HSE run on Cd1 Pb3 S4 (space group R-3m, #166) finished: V/N = 25 Å³ per atom
SevenNet-l3i5 (machine-learned potential) run on Ga1 O4 Ta1 (space group Cmmm, #65) finished: V/N = 11 Å³ per atom
GGA-PBEsol run on Li1 S2 Se1 V1 (space group Cm, #8) (remark: doubtful: it relaxed to a cell whose proportions differ from the given one's by over 8%) finished: V/N = 22 Å³ per atom
HSE run on SrAl2Y (space group Fm-3m) finished: V/N = 26 Å³ per atom
PET-OMat-S (machine-learned potential) run on BaAl2O4 (space group C2), -3.6% uniaxial strain along [001] finished: V/N = 15 Å³ per atom; vs experimental value: unstrained BaAl2O4 (P6322): volume 14.82 Å³/atom (diffraction)
HSE run on Mo2 N3 V1 (space group R32, #155) finished: V/N = 9 Å³ per atom
r²SCAN+D3(BJ) run on Pt2 Se4 Te2 Ti1 (space group P-3m1, #164), -1% strain applied along the [11-20] axis finished: V/N = 23 Å³ per atom
GGA-PBEsol run on Nb1 Pd8 Pt2 Ta1 (space group C2/m, #12) finished: V/N = 15 Å³ per atom
PET-OMat-S (machine-learned potential) run on Hf1 Pt2 Si2 (space group I4/mmm, #139) finished: V/N = 16 Å³ per atom
r²SCAN+SOC run on Cu1 Nb1 Ni6 (space group Cmmm, #65) finished: V/N = 11 Å³ per atom
r²SCAN run on Al2 Co1 Fe5 V4 (space group I4/mmm, #139) (remark: doubtful) finished: V/N = 12 Å³ per atom
HSE run on Pd1 Pt1 W1 (space group Cmcm, #63), ε_biax = +3.6% in the (100) plane finished: V/N = 16 Å³ per atom